With r²SCAN, we obtain for orthorhombic GeHoRu (Pnma) a formation energy of -0.79 eV per atom.
With r²SCAN, we obtain for hexagonal Pt3Zr7 (P6_3mc) a magnetic moment of 0.00 μB per atom.
Calculations on orthorhombic Cd2Se3Zn (Imm2) with HSE yield a calculated band gap of 1.67 eV. When Cd2Se3Zn (alloy, P63mc) is measured, the band gap is 1.99 eV (295 K, photoluminescence).
With HSE, we obtain for orthorhombic BaO6V2 (C222) a magnetic moment of 0.00 μB per atom.
Calculations on cubic IrZr2 (Fd-3m) with r²SCAN yield a bulk modulus of 145 GPa.
With r²SCAN, we obtain for Sc2Ag2Zn15 (R-3m) a density of 7.37 g/cm³, an energy above competing phases of 4 meV/atom, a cohesive energy of 2.09 eV/atom and a states at Fermi level of 0.36 per eV per atom.
Calculations on tetragonal AlNdO4Sr (I4mm) with r²SCAN+rVV10 yield a density of 6.26 g/cm³ and an energy above competing phases of -1 meV/atom.
With r²SCAN, we obtain for tetragonal Al3Co4Fe (P4/mmm) an elongation of the equilibrium shape of 1.01, a flatness of the equilibrium shape of 1, a mean surface energy of the equilibrium shape of 2.43 J/m², a formation energy of a 5 nm particle of -0.222 eV per atom and a sphericity of the equilibrium shape of 0.93.
With r²SCAN, we obtain for the (150) surface of Mo2Ni6P3 (Pmmn) (no spin) a surface energy of 2.03 J/m².
With r²SCAN+rVV10, we obtain for a (001)-oriented orthorhombic AlCu2La2 surface (Immm) a work function of 2.16 eV.
With DD-RSH-CAM with spin-orbit coupling, we obtain for zinc-blende ZnS (F-43m) a calculated excess of the least direct gap over the band gap by DD-RSH-CAM of 0.00 eV.
With G0W0@r²SCAN, we obtain for monoclinic As3PSi2Zn2 (C2) a calculated band gap by G0W0 of 1.93 eV.